DFT results

H6LuNaOs (space group F-43m) by r2SCAN meta-GGA → theoretical bandgap 3.3 eV
Br5Nb (space group C2/m) by r²SCAN+rVV10 → theoretical bandgap 1.7 eV; vs experiment: Br5Nb (phase not stated): band gap 2.0 eV
K2PdBrF3 (space group Pmc21) by r²SCAN+rVV10 → theoretical bandgap 1.3 eV
Fe2IrO8Tc (space group Cmm2) by r2SCAN meta-GGA → theoretical bandgap 0.0 eV
AlLiSn (space group P63mc) by GGA-PBE → theoretical bandgap 0.0 eV
BaO3Si (space group P21) by DD-r²SCANH with spin-orbit coupling → theoretical bandgap 8.0 eV
O4RbRu (space group I41/a) by r²SCAN+rVV10 → theoretical bandgap 0.2 eV
Sr4Cu3GaO8 (space group I4/mmm) by r2SCAN meta-GGA → theoretical bandgap 0.8 eV
HfI6Zr (space group P-62m) by HSE06 hybrid DFT → theoretical bandgap 0.5 eV
As2Fe6P (space group Amm2) by r2SCAN meta-GGA → theoretical bandgap 0.0 eV
Al3MgY2 (space group R-3m) by r2SCAN meta-GGA → theoretical bandgap 0.0 eV
petedunnite (CaO6Si2Zn) by GW (G₀W₀@r²SCAN) → theoretical bandgap 7.3 eV
O6TaTl2W (space group Imma) by r²SCAN+U → theoretical bandgap 0.0 eV
MgInPTe (space group Pmn21) by HSE06 with spin-orbit coupling → theoretical bandgap 1.9 eV
chalcopyrite AgGaS2 by r²SCANh → theoretical bandgap 2.3 eV; vs experiment: band gap 2.68 eV (chalcopyrite)
Cd2S4Si (space group P-42m) by r2SCAN meta-GGA → theoretical bandgap 2.5 eV
Ge2SiO6 (space group C2) by HSE06 hybrid DFT → theoretical bandgap 6.1 eV
F4Pd (space group Cmce) by r2SCAN meta-GGA → theoretical bandgap 0.0 eV
Ga2PdS4 (space group C2/m) by r²SCAN+rVV10 → theoretical bandgap 0.8 eV
I6La6O5 (space group Pmm2) by HSE06 hybrid DFT → theoretical bandgap 1.2 eV
K3AsS4 (space group Pnma) by DD-r²SCANH with spin-orbit coupling → theoretical bandgap 4.4 eV
Bi2K (space group P63/mmc) by r2SCAN meta-GGA → theoretical bandgap 0.0 eV; vs experiment: Bi2K (Fd-3m): band gap 0 eV (a metal, no gap)
SrSO4·H2O (space group P32), start: r²SCAN by GW (G₀W₀@r²SCAN) → theoretical bandgap 9.4 eV
ILuO4Y2 (space group Cmc21) by HSE06 with spin-orbit coupling → theoretical bandgap 5.2 eV
C2KN3 (space group P1) by HSE06 hybrid DFT → theoretical bandgap 4.0 eV
KS2Sb (space group C2/c) by HSE06 hybrid DFT → theoretical bandgap 2.3 eV; vs experiment: band gap 1.67 eV (polycrystal, 300 K, database entry flagged as not calculated)
Se4TiZr (space group P2/m) by HSE06+D3 → theoretical bandgap 0.1 eV
I2Mo2O5Sr3 (space group I4/mmm) by HSE06 hybrid DFT → theoretical bandgap 2.1 eV
O3ScY (space group R3c) by HSE06 hybrid DFT → theoretical bandgap 6.3 eV; vs experiment: O3ScY (phase not stated): band gap 5.8 eV (film, co-sputtered on Ge)
AcNpO4 (space group C2/c) by r2SCAN meta-GGA → theoretical bandgap 0.9 eV
GdPdHg (space group P-62m) by r2SCAN meta-GGA → theoretical bandgap 0.0 eV
I3RbTi (space group Pnma) by r²SCAN+rVV10 → theoretical bandgap 0.8 eV